monoclinic Ga2AlPAs2 (Pm) / DFT-PBE (remark: without LO-TO splitting) / highest optical phonon frequency at Γ: 401 cm^-1
tetragonal ordered Ba0.5Sr0.5PbO3 (P4/mmm) / SCAN (remark: doubtful) / density of states within about 0.2 eV of the Fermi energy: 0.086 states/eV per atom
orthorhombic CuCrTiTe4 (Ima2) / BLYP (remark: doubtful: it includes the strain energy of another functional's geometry) / formation energy per atom: -0.31 eV/atom
tetragonal Ba2ZrPbO6 (I4/m), biaxially strained by -0.8% in the (001) plane / DFT-PBEsol / lowest Γ-point phonon frequency excluding acoustic modes (imaginary reported as negative): 51.79 cm^-1 / orientationally averaged electronic relative permittivity εr,∞: 5.270 / directionally averaged long-wavelength refractive index: 2.296 / Δn (ne − no): 0.025
monoclinic ordered PdTe0.5Se0.5S (Pc), under uniaxial strain of +2.4% in the [001] direction / DFT-r2SCAN (remark: doubtful) / unit cell dimension c: 8.514 Å
orthorhombic Al3As2Sb (C222) / PET-OMat-S+D3(BJ) (machine-learned potential) / bulk modulus K: 66 GPa
rhombohedral AgCrS2 (R3m) / DFT-PBEsol / average electron effective mass: 0.65 m₀
rock-salt CaSe (Fm-3m) / DFT-r2SCAN / static dielectric constant ε0: 11.0 [experimental value: static permittivity = 7.8]
monoclinic Sr2ZnTeO6 (C2/m), biaxially strained by +1.5% in the (001) plane / DFT-PBEsol / strain energy: 3.950 meV/atom / average in-plane normal stress (+ tensile, − compressive): 3.533 GPa
monoclinic Ba2LaTaO6 (C2/m) / DFT-PBEsol / bulk modulus K: 132 GPa
trigonal In4GaAlSb6 (P3m1) / PET-OMAD-S (machine-learned potential) / lowest Γ-point phonon frequency excluding acoustic modes (imaginary reported as negative): 23.26 cm^-1
rhombohedral LiGaTe2 (R3m) / DFT-PBEsol / average volume per atom: 29.0 Å³ per atom
tetragonal NiAgCo2 (P4/mmm) / DFT-PBE / average volume per atom: 12.6 Å³ per atom
Y2Mn2O7 (Fd-3m), +1.5% biaxial strain in the (001) plane / SevenNet-l3i5 (machine-learned potential) / average volume per atom: 11.8 Å³ per atom [experimental value: unstrained Y2Mn2O7 (Fd-3m): volume = 11.03 Å³/atom (diffraction)]
tetragonal Bi2O2Se (I4/mmm), under biaxial strain of +1.6% in the (001) plane, other dimensions fixed / MACE-MPA-0 (machine-learned potential) / strain energy: 6.779 meV/atom / average in-plane normal stress (+ tensile, − compressive): 3.456 GPa
tetragonal NaZnP (P4/nmm) / DFT-PBE / theoretical lowest direct bandgap: 1.126 eV
ordered W0.5Mo0.5O3, sheet, ε_biax = -0.75% in plane / PBEsol+U (remark: doubtful) / conduction band minimum below the vacuum level: 7.45 eV
rhombohedral BaAl2HfO6 (R32) / DFT-PBEsol / average volume per atom: 10.7 Å³ per atom
trigonal GaAl3In2N6 (P3m1) / PET-MAD-S 1.6 (machine-learned potential) / formation energy per atom: -0.88 eV/atom
tetragonal AgCu (P4/mmm) / DFT (LDA) / average volume per atom: 13.6 Å³ per atom
trigonal Co2AuIn2 (P3m1) / rev-vdW-DF2 / theoretical band gap Eg: 0.00 eV
TiWN2 (P-6m2) / DFT-PBE (remark: doubtful: the average over energy may be far from the value at the Fermi level itself, and can even change the other way) / density of states within about 0.2 eV of the Fermi energy: 0.413 states/eV per atom
trigonal Sc2Ge2Te5 (P-3m1) / r²SCAN+SOC / directional harmonic mean hole mass ⟨1/mh*⟩⁻¹: 0.263 m₀
hexagonal ordered W0.5Mo0.5SSe (P-6m2), under uniaxial strain of -2% in the [1-100] direction / PBE+D3(BJ) (remark: without LO-TO splitting) / highest optical phonon frequency at Γ: 428 cm^-1